Q: What does vdW-DF2 give for gallium mononitride (space group P-6m2) (remark: doubtful: it relaxed to a cell whose proportions differ from the given one's by over 8%)?
A: The theoretical smallest direct gap is 1.343 eV.
Experimentally, GaN (P63mc) has a band gap of 3.5 eV (bulk).

Q: What does HSE06@PBE give for NaIO2H2 (space group Cmcm) (on the lattice of NaIO2F2)?
A: The theoretical smallest direct gap is 3.533 eV.

Q: What does HSE06@PBE give for zinc(II) sulfate (space group F-43m) (pressurized to 6 GPa)?
A: The theoretical smallest direct gap is 6.996 eV.

Task: estimate the HSE06@PBE result for Na6S5O (space group P31m) ((0001)-plane biaxial strain: -1.5%, cell clamped out of plane).
Answer: theoretical smallest direct gap 2.541 eV

Task: estimate the r²SCAN result for a two-dimensional crystal of bismuth(III) iodide.
Answer: theoretical smallest direct gap 3.056 eV

Q: What does PBE0@PBE give for MgZn3O4 (space group Pm)?
A: The theoretical smallest direct gap is 3.850 eV.
Measurements on Mg0.25Zn0.75O (alloy, wurtzite, P63mc) find a band gap of 3.8 eV (film, 300 K, optical absorption).

Q: What does HSE06 give for W2S3Te (space group P3m1) (-3.6% uniaxial strain along [1-100])?
A: The theoretical smallest direct gap is 1.744 eV.

Task: estimate the PBEsol0 result for SiGe3 (space group P3m1) (ε_biax = +0.75% in the (0001) plane).
Answer: theoretical smallest direct gap 1.499 eV

Task: estimate the HSE06@PBE result for W4S5Se3 (space group Pm) (+1% biaxial strain in the (001) plane).
Answer: theoretical smallest direct gap 1.548 eV

Task: estimate the optB88-vdW result for stannous selenide (space group Cmcm) (ε_[100] = -0.5%, uniaxial).
Answer: theoretical smallest direct gap 0.479 eV
Experimentally, unstrained SnSe (orthorhombic, Pnma) has a smallest direct gap of 1.2 eV (300 K).

Task: estimate the GGA-PBE result for BaLa2ZrO6 (space group P21/c) (uniaxial [010] strain of -3%, laterally clamped).
Answer: theoretical smallest direct gap 2.599 eV

Task: estimate the GGA-PBE result for ceric oxide (space group I41/amd).
Answer: theoretical smallest direct gap 1.816 eV
Measurements on CeO2 (cubic fluorite, Fm-3m) find a smallest direct gap of 3.27 eV (powder, UV-vis absorption).

Task: estimate the PW91 result for tellurium(IV) oxide (space group P212121).
Answer: theoretical smallest direct gap 2.925 eV
Experiment gives TeO2 (alpha-TeO2 (paratellurite), P41212) a smallest direct gap of 3.79 eV (powder, diffuse reflectance spectroscopy).

Task: estimate the PBE0@PBE result for yttrium orthotantalate (space group P-4m2).
Answer: theoretical smallest direct gap 5.372 eV
In the lab, YTaO4 (C2/c) shows a band gap of 5.0 eV (transmittance).

Q: What does HSEsol give for pyrite-type CdSe2?
A: The theoretical smallest direct gap is 1.627 eV.

Q: What does GGA-PBE give for Cs6ZnSnS6 (space group Cm)?
A: The theoretical smallest direct gap is 2.014 eV.